Computed values

| compound | symmetry | case | theory | remark | highest Γ-point phonon frequency [cm-1] | lab value |
|---|---|---|---|---|---|---|
| monoclinic Ca₆S₅Se | C2/m, No. 12 | pressure: 2 GPa | DFT-PBEsol | without LO-TO splitting | 283 | - |
| monoclinic intermetallic PtAu₃ | C2/m, No. 12 | +2.4% isotropic strain within the (001) plane | EAM (force field) | without LO-TO splitting | 138 | - |
| VCdI4 | C2/m | - | rVV10 | without LO-TO splitting | 194 | - |
| monoclinic Au₂Ga₂S₃Se | C2, No. 5 | fixed Ag₂Ga₂S₃Se cell | DFT-PBEsol | without LO-TO splitting | 340 | - |
| L12 Fe3Pt | Pm-3m | +2.4% biaxial strain in the (110) plane, other dimensions held | DFT-PBEsol | without LO-TO splitting | 268 | - |
| orthorhombic calcium lead selenide (CaPb₃Se₄) | Cmmm, No. 65 | - | PET-MAD-S 1.6 (machine-learned potential) | without LO-TO splitting | 178 | - |
| L10 VIr | P4/mmm | +0.5% biaxial strain in the (100) plane | hybrid DFT (HSE06) | without LO-TO splitting | 252 | - |
| tetragonal Rb₂PI₅ | I4mm, No. 107 | - | DFT (r2SCAN) | without LO-TO splitting | 331 | - |
| monoclinic MgZnHg₄Se₄Te₂ | Cm, No. 8 | pressure: 4 GPa | DFT (r2SCAN) | without LO-TO splitting | 305 | - |
| rhombohedral LaPO₃ | R3m, No. 160 | - | PET-OMAD-S (machine-learned potential) | without LO-TO splitting | 875 | - |
| Hf3Ni2Ga | P4/mmm | - | PET-OMat-S (machine-learned potential) | without LO-TO splitting | 186 | - |
| orthorhombic GeTe | Cmcm, No. 63 | - | HSE06+D3(BJ) | without LO-TO splitting | 285 | GeTe (rhombohedral, R3m): highest zone-centre phonon 122 cm⁻¹ (A1 mode, Raman) |
| trigonal AlBP₂ | P3m1, No. 156 | - | DFT-PBEsol | without LO-TO splitting | 726 | - |
| orthorhombic InAl₂P₂N | Imm2, No. 44 | - | DFT-PBEsol | without LO-TO splitting | 709 | - |
| orthorhombic mercury zinc sulfide (HgZnS₂) | Pna2₁, No. 33 | +2% isotropic strain within the (001) plane | hybrid DFT (HSE06) | without LO-TO splitting | 313 | - |
| HfGeSe4 | I41/a | +2.4% uniaxial strain along [100], other dimensions held | DFT (r2SCAN) | without LO-TO splitting | 239 | - |
| orthorhombic In₃Ga₂PAs₄ | Imm2, No. 44 | - | PET-OMat-S (machine-learned potential) | without LO-TO splitting | 308 | - |
| monoclinic Na₂In₂OSe₃ | C2, No. 5 | fixed Na₂Ga₂OSe₃ cell | DFT-PBEsol | without LO-TO splitting | 550 | - |
| A7 Sb | - | - | DFT-PBEsol | without LO-TO splitting | 140 | highest zone-centre phonon 155.8 cm⁻¹ (single crystal, 7 K, femtosecond pump-probe reflectivity) |
| tetragonal Zr₂N₂S | I4/mmm, No. 139 | - | WC | without LO-TO splitting | 632 | - |
| monoclinic mercury magnesium zinc sulfide (Hg₂MgZn₃S₆) | Cm, No. 8 | shear strain of +4.5% between the [001] and [010] directions | DFT-PBEsol | without LO-TO splitting | 356 | - |
| tetragonal intermetallic Pd₄Zn₂AgSn | P4/mmm, No. 123 | - | DFT-PBEsol | without LO-TO splitting | 207 | - |
| Sr2AgMg | Amm2 | - | DFT (r2SCAN) | without LO-TO splitting | 202 | - |
| tetragonal intermetallic Cu₈Ga | I4/mmm, No. 139 | - | DFT-PBEsol | without LO-TO splitting | 226 | - |
| tetragonal scandium titanium gallium carbide (Sc₂TiGaC) | P4/mmm, No. 123 | - | hybrid DFT (HSE06) | without LO-TO splitting | 630 | - |
| tetragonal WO₃ | P4/nmm, No. 129 | shear strain of +3% between the [001] and [110] directions | DFT-PBEsol | without LO-TO splitting | 1034 | - |
| cubic intermetallic TiNbMoCu | F4̄3m, No. 216 | (001) biaxial strain, ε∥ = +1%, ε⊥ = 0 | DFT-PBEsol | without LO-TO splitting | 231 | - |
| TiZrAg | I4mm | - | DFT-PBEsol | without LO-TO splitting | 247 | - |
| L12 TaRh₃ | Pm3̄m, No. 221 | -3.6% axial strain along [110] at fixed cross-section | DFT (LDA) | without LO-TO splitting | 285 | - |
| Hg4S3Se | P3m1 | - | DFT-PBEsol | without LO-TO splitting | 275 | - |
| trigonal intermetallic NiCu₃In₂ | P3̄m1, No. 164 | +1.2% isotropic strain within the (101̄0) plane | MACE-MPA-0 (machine-learned potential) | without LO-TO splitting | 182 | - |
| tetragonal GeSi₃ | I4̄2d, No. 122 | +1.5% axial strain in the [100] direction | hybrid DFT (HSE06) | without LO-TO splitting | 505 | Si0.75Ge0.25 (diamond-type random alloy, Fd-3m): highest zone-centre phonon 502 cm⁻¹ (film, 300 K, Raman scattering) |